Computed values

## CoNi<sub>3</sub>Ge<sub>2</sub>Si<sub>2</sub> (P4mm), -1.6% uniaxial strain along [001]
LDA results
density of states within about 0.2 eV of the Fermi level: 0.234 states/eV per atom

## Sc<sub>4</sub>In<sub>2</sub>GaAlN<sub>8</sub> (Cm), +4.5% uniaxial strain along [010]
LDA results
hole mass (harmonic mean over directions): 0.583 m_e

## Cr<sub>2</sub>F<sub>5</sub> (C2/c), spins ferromagnetic
vdW-DF2 results
largest spin moment on one atom: 3.671 μB
expt.: Cr2F5 (C2/c): ordered moment 3.59 μB (for Cr, 2 K, neutron powder diffraction)

## GaAs (Fm-3m), on the lattice of InAs
rSCAN results
calculated band gap: 0.00 eV
expt.: unstrained GaAs (zincblende, F-43m): band gap 1.4 eV

## tetragonal Ruddlesden-Popper Sr<sub>3</sub>Hf<sub>2</sub>O<sub>7</sub> (I4/mmm), at 3 GPa
r²SCAN results
hole mass (harmonic mean over directions): 1.379 m_e

## Li<sub>2</sub>O (Pn-3m)
PBE results
volume: 12.1 Å³ per atom
expt.: Li2O (Fm-3m): volume 8.19 Å³/atom (diffraction)

## In3GaSe4, sheet
PBEsol results
remark: doubtful
ionization potential: 5.90 eV

## W<sub>2</sub>SSe<sub>3</sub> (P-6m2)
HSE06@PBE results
calculated band gap: 0.96 eV

## YIn<sub>2</sub>GaN<sub>4</sub> (I4/mmm)
PBE results
density: 7.196 g/cm³
mean distance to the nearest neighbour: 2.183 Å
lattice constant a: 4.789 Å
lattice constant c: 8.942 Å
mean distance from the In site to its 6 nearest neighbours: 2.347 Å

## rock-salt CaSe (Fm-3m)
PBE results
calculated smallest direct gap: 2.991 eV
expt.: smallest direct gap 4.9 eV (NaCl structure, 2 K, at X)

## VWN<sub>2</sub> (Imm2), +0.8% uniaxial strain along [001]
PBEsol results
density of states within about 0.2 eV of the Fermi level: 0.524 states/eV per atom
mean Fermi velocity: 3.862 10⁵ m/s

## BaMg2P2 (P-3m1), +2.4% biaxial strain in the (10-10) plane
HSE06@PBE results
calculated band gap: 1.65 eV

## GaN (P6<sub>3</sub>/mmc)
LDA results
remark: doubtful
hole mass (harmonic mean over directions): 1.556 m_e
expt.: GaN (wurtzite, P63mc): hole mass 0.8 m_e

## AlHg (P-6m2)
PBE+D3 results
remark: doubtful: it relaxed to a cell whose proportions differ from the given one's by over 8%
density of states within about 0.2 eV of the Fermi level: 0.376 states/eV per atom
mean Fermi velocity: 13.08 10⁵ m/s

## Cs<sub>2</sub>Ni<sub>2</sub>Cl<sub>3</sub>I<sub>3</sub> (Cm), +1% uniaxial strain along [001]
PBE results
largest spin moment on one atom: 1.365 μB
energy relative to the unstrained cell: 0.288 meV/atom
uniaxial stress, positive in tension: 0.311 GPa

## LaAl<sub>2</sub>B (P6<sub>2</sub>22)
LDA results
density of states within about 0.4 eV of the Fermi level: 0.484 states/eV per atom

## PtPdGeSi (Pm)
PET-OMAD-S (machine-learned potential) results
bulk modulus: 159 GPa

## Sn<sub>3</sub>Ge (C2/c)
GFN1-xTB (tight binding) results
volume: 21.1 Å³ per atom

## MgSiTa<sub>2</sub>O<sub>8</sub> (P2)
PBE results
remark: doubtful: it includes the strain energy of another functional's geometry
formation energy: -2.76 eV per atom

## Hf<sub>2</sub>Zr<sub>2</sub>NbO<sub>10</sub> (R-3m)
r²SCAN results
remark: doubtful: it includes the strain energy of another functional's geometry
formation energy: -3.46 eV per atom

## D1a MoNi<sub>4</sub>
MACE-MPA-0 (machine-learned potential) results
formation energy: -0.08 eV per atom

## Ti<sub>2</sub>S<sub>3</sub>Se, 2D sheet
PBE results
work function: 5.60 eV

## AgCuS (Pnma), +1.5% uniaxial strain along [010]
PBE results
remark: doubtful
mean electron effective mass: 0.48 electron masses

## Sn<sub>2</sub>SSe<sub>3</sub>, 2D sheet
HSE06@PBE results
calculated band gap: 1.45 eV

## LaVGe<sub>4</sub> (F222)
PBEsol results
density of states within about 0.2 eV of the Fermi level: 0.666 states/eV per atom
spin polarisation near the Fermi level: -12.01 %
largest spin moment on one atom: 0.745 μB

## Pb2BiTaO6 (Amm2)
PBEsol results
lattice constant a: 8.067 Å
lattice constant b: 6.330 Å
lattice constant c: 6.517 Å
density: 8.985 g/cm³
mean distance to the nearest neighbour: 2.068 Å

## TiW<sub>3</sub> (P2/m), +1.5% uniaxial strain along [001]
LDA results
longest distance from Ti to its first shell of neighbours: 2.719 Å
mean transverse strain: -0.511 %

## otavite (CdCO<sub>3</sub>) (R-3c), -3.6% biaxial strain in the (10-10) plane
r²SCAN results
volume: 11.1 Å³ per atom
expt.: unstrained CdCO3 (R-3c): volume 11.39 Å³/atom (diffraction)

## HgSrN (P42/mmc)
TPSS results
remark: doubtful: it includes the strain energy of another functional's geometry
formation energy: -0.08 eV per atom

## LiGaTe<sub>2</sub> (R3m)
HSE06 results
calculated band gap: 0.22 eV
expt.: LiGaTe2 (chalcopyrite, I-42d): band gap 2.31 eV

## h-BN (P63/mmc), at 1.5 GPa
GW (G0W0@LDA) results
calculated band gap: 4.67 eV
expt.: BN (hexagonal, P63/mmc) at ambient pressure: band gap 6.4 eV (approximate)

## LiNiO<sub>6</sub>Br (P312)
SevenNet-l3i5 (machine-learned potential) results
elastic constant C44: 7.07 GPa